{"compound": "ThCr2Si2-type As2BaPd2", "system": "(001) biaxial strain, ε = +2.4%", "method": "PET-MAD-S 1.6 (machine-learned potential)", "volume [Å³/atom]": 22}
{"compound": "rock-salt hafnium mononitride", "method": "PBE", "density of states within about 0.2 eV of the Fermi level [states/eV per atom]": 0.316, "mean Fermi velocity [10⁵ m/s]": 10.57, "shear modulus (Hill average) [GPa]": 156.7, "Young's modulus (Hill average) [GPa]": 394.4, "elastic constant C11 [GPa]": 592.6, "elastic constant C12 [GPa]": 111.7, "experiment": "shear modulus 202 GPa (cubic), Young's modulus 498 GPa (rock salt, orientation average from single-crystal elastic constants), C11 679 GPa (295 K, neutron scattering), C12 119 GPa (rock salt)"}